Simulation summary

crystal; symmetry; system; functional; remark; result; experimental value
NaLiV2Se3S; C2/m, monoclinic; ε_biax = +1.5% in the (001) plane; GW (G0W0 from HSE06); -; calculated direct band gap 1.120 eV; -
SnSc6Te10; R-3m, rhombohedral; (0001) in-plane biaxial strain of +3%, no out-of-plane cell relaxation; HSE06+D3; -; "calculated direct band gap 1.413 eV; average in-plane stress (σxx + σyy)/2 (tensile > 0) 2.373 GPa"; -
Sc5CuSe6S2; R3m; -1% biaxial strain in the (0001) plane; DFT-HSE06; -; "calculated direct band gap 1.945 eV; E(ε) − E(0) 1.652 meV/atom; average in-plane stress (σxx + σyy)/2 (tensile > 0) -1.056 GPa"; -
Ba2C3; Pnnm, orthorhombic; -; DD-PBE0; -; calculated direct band gap 1.740 eV; -
NaHgPbSb; F-43m, cubic; -; DFT-HSE06; doubtful: the gap is so narrow that the bands may be crossed or inverted; calculated direct band gap 0.484 eV; -
C4H20Cl6Ir2O6; P-1; -1.5% uniaxial strain along [100]; HSE12; -; calculated direct band gap 4.293 eV; -
stannite-type Ag2ZnGeSe4; -; -; DFT-HSE06; -; calculated direct band gap 0.810 eV; -
Cd3HgS4; R3m, rhombohedral; (11-20) in-plane biaxial strain of +3%, no out-of-plane cell relaxation; DFT (LDA); doubtful: the gap is so narrow that the bands may be crossed or inverted; calculated direct band gap 0.099 eV; -
ScInO3; P63/mmc; -; GW (G0W0 from PBEsol); -; calculated direct band gap 3.627 eV; -
In4Ga2Se5S; P3m1, trigonal; -; MS-B86bl; -; calculated direct band gap 0.841 eV; -
MgCd3Zn2S6; P3m1, trigonal; ε_biax = -3% in the (11-20) plane; revM06; -; calculated direct band gap 3.976 eV; -
C4H9N; P2_1/c, monoclinic; [100], [010] shear strain component = +4.5%; CAM-B3LYP; doubtful: the cell may not be fully relaxed; calculated direct band gap 8.683 eV; -
calcium metastannate; P4/mbm, tetragonal; -; TASK; -; calculated direct band gap 3.994 eV; -
In3Al2Sb3As2; Cm, monoclinic; at 2 GPa; DFT-HSE06; -; calculated direct band gap 1.008 eV; -
Sn4Pb4SeSTe6; P-1, triclinic; -; HSE12s; -; calculated direct band gap 0.485 eV; -
Al5GaN5As; P1, triclinic; ε_biax = -1.2% in the (001) plane; PBEsol+D3; -; calculated direct band gap 1.073 eV; -
ZnGeO3; R-3; -; GW (G0W0 from r2SCAN); -; calculated direct band gap 3.730 eV; -
C34H16; P2_1/c, monoclinic; ε_biax = -2.25% in the (001) plane; r2SCAN+rVV10; -; calculated direct band gap 1.566 eV; -
PtF4; I41md; +1.5% uniaxial strain along [110]; DFT-PBEsol; -; calculated direct band gap 1.352 eV; -
platinum dinitride; Pa-3, cubic; ε_biax = -0.8% in the (001) plane; r2SCAN+D3(BJ)+SOC; -; calculated direct band gap 2.063 eV; -
RbCuF6; R-3; on the lattice of RbAuF6; PBEsol+D3(BJ); -; calculated direct band gap 0.616 eV; -
Sn2Pt2S6TeSe; P1, triclinic; -; DFT-r2SCAN; -; calculated direct band gap 0.952 eV; -
β-stannous sulfide; -; ε_biax = -1% in the (010) plane; DFT-r2SCAN; -; calculated direct band gap 1.095 eV; unstrained SnS (alpha-SnS, orthorhombic Pnma): smallest direct gap = 1.3 eV (single crystal, 300 K, spectroscopic ellipsometry)
BiSbSi2O7; C2, monoclinic; -; QSGW; -; "calculated direct band gap 4.654 eV; median of the energy distribution of optical transitions 10.22 eV"; -
SnGe5N8; F-43m, cubic; -; DD-PBE0; -; calculated direct band gap 3.189 eV; -
GeSiO4; C222_1, orthorhombic; ε_biax = +1.5% in the (010) plane; DFT-PBEsol; -; calculated direct band gap 4.341 eV; -
RbAgF6; R-3m, rhombohedral; -; MGGAC; -; calculated direct band gap 2.276 eV; -
caesium hexafluoroplatinate(IV); P-3m1, trigonal; [1-100], [11-20] shear strain component = +2.25%; GW (G0W0 from PBE); -; calculated direct band gap 6.447 eV; -
Au2CdGeS3Se; Cm; -; SCAN+rVV10; -; calculated direct band gap 0.767 eV; -
MgAl2Se2S2; P-4, tetragonal; -; WC; -; calculated direct band gap 3.006 eV; -
Ga6AlN3As4; Imm2, orthorhombic; -; DFT-r2SCAN; doubtful: the gap is so narrow that the bands may be crossed or inverted; calculated direct band gap 0.018 eV; -
Ba2TlPCl2; P-6m2, hexagonal; uniaxial [1-100] strain of -1.5%; PBE0@PBE; -; calculated direct band gap 2.004 eV; -